## cesium silver bismuth chloride double perovskite in Fm$\bar{3}$m
LDA results
isotropic shear modulus: 12.1 GPa
polycrystalline Young's modulus E: 32.9 GPa
isotropic Poisson ratio ν: 0.355
C$_{11}$: 64.6 GPa
C$_{12}$: 24.4 GPa
C$_{13}$: 24.4 GPa
experiment: C11 42.8 GPa (single crystal, 293 K, Brillouin light scattering), C12 21.2 GPa (single crystal, 293 K, Brillouin light scattering)

## Li2Pd3B in P4332
rev-vdW-DF2 results
length of lattice vector a: 6.783 Å
experiment: a = 6.7 Å (polycrystal, electron diffraction)

## Co2SiO4 in Pnma
PBEsol, Reuss's bound, as under hydrostatic pressure results
compression modulus: 142 GPa
experiment: bulk modulus 148 GPa (olivine, single crystal, 298 K, adiabatic)

## CsGeB$_3$O$_7$ in Pna2$_1$, structure from r2SCAN relaxation
CAM-B3LYP results
calculated minimum direct band gap: 9.90 eV
experiment: band gap 5.76 eV

## gallium arsenide
r2SCAN+D3 results
volume: 22.4 Å³/atom
experiment: volume 22.59 Å³/atom (diffraction)

## scheelite zirconium germanate
BEEF-vdW results
isotropic shear modulus: 84.6 GPa
polycrystalline Young's modulus E: 222 GPa
isotropic Poisson ratio ν: 0.312
C$_{11}$: 374 GPa
C$_{12}$: 158 GPa
C$_{13}$: 120 GPa

## B2 GaRu in Pm$\bar{3}$m
BEEF-vdW results
spin moment per Ru atom: 0.00 μB

## NdScO3 in Pnma, on the r2SCAN structure
r2SCANh results
remark: 4f levels left out
calculated minimum direct band gap: 5.86 eV
experiment: NdScO3 (Pnma): band gap 5.52 eV (film, ellipsometry)

## paraelectric antimony sulfoiodide
optB88-vdW results
volume: 30.8 Å³/atom
experiment: volume 29.49 Å³/atom (diffraction)

## AgCs$_2$F$_4$ in Cmce
HSEsol results
length of lattice vector a: 14.060 Å
length of lattice vector b: 6.437 Å
c: 6.437 Å

## rubidium metaborate in R$\bar{3}$c
r2SCAN+rVV10 results
cohesive energy E$_{coh}$: 5.68 eV atom⁻¹

## strontium hydroxide in Pnma
vdW-DF-cx results
calculated band gap: 4.24 eV

## α-tin monoxide in P4/nmm
optB86b-vdW results
length of lattice vector a: 3.836 Å
c: 4.814 Å
experiment: a = 3.8, c = 4.84 Å

## CaCu5-type lanthanum pentanickel in P6/mmm
HSEsol results
isotropic shear modulus: 57.5 GPa
polycrystalline Young's modulus E: 152 GPa
isotropic Poisson ratio ν: 0.322
C$_{11}$: 223 GPa
C$_{12}$: 130 GPa
C$_{13}$: 84.1 GPa
experiment: shear modulus 62.34 GPa (polycrystal, 0 K, resonant ultrasound), Young's modulus 162.8 GPa (0 K, resonant ultrasound), Poisson's ratio 0.31 (ultrasound), C11 190 GPa (hexagonal), C12 96.9 GPa (hexagonal), C13 84.8 GPa (hexagonal)

## iron pyroborate in P$\bar{1}$
r2SCAN+D3 results
remark: D3 may have made this false; in its own antiferromagnetic order
net magnetization: 0.00 μ_B/atom

## alpha-manganese sulfide in Fm$\bar{3}$m, structure from r2SCAN relaxation
r2SCAN0 results
calculated band gap: 4.13 eV